Benchmark for Rb2O2 (Immm)

Highest zone-center phonon (calculated without LO-TO splitting)
- calculated, SevenNet-l3i5 (machine-learned potential): 740.4 cm⁻¹
- calculated, r²SCAN: 828 cm⁻¹
- calculated, PET-OMAD-S (machine-learned potential): 830.7 cm⁻¹
- calculated, GGA-PBEsol: 841.6 cm⁻¹
- calculated, GGA-PBE: 789.8 cm⁻¹
- calculated, LDA: 856.5 cm⁻¹
- lab: 782 cm⁻¹ (powder, Raman)

Formation energy
- calculated, MACE-MPA-0 (machine-learned potential): -1.13 eV/atom
- calculated, SevenNet-l3i5 (machine-learned potential): -1.011 eV/atom
- calculated, r²SCAN+rVV10: -1.185 eV/atom
- calculated, r²SCAN: -1.125 eV/atom
- calculated, HSE06: -0.963 eV/atom
- calculated, MACE-MPA-0+D3(BJ) (machine-learned potential): -1.236 eV/atom
- calculated, GGA-PBEsol: -1.091 eV/atom
- calculated, GGA-PBE: -0.996 eV/atom
- lab: -472 kJ/mol, or -1.223 eV/atom (formation enthalpy, 298 K)

Density
- calculated, GGA-PBEsol: 3.885 g/cm³
- calculated, GGA-PBE: 3.624 g/cm³
- calculated, HSE06: 3.75 g/cm³
- calculated, r²SCAN+rVV10: 3.92 g/cm³
- calculated, r²SCAN: 3.81 g/cm³
- lab: 3.8 g/cm³
- lab: 3.6 g/cm³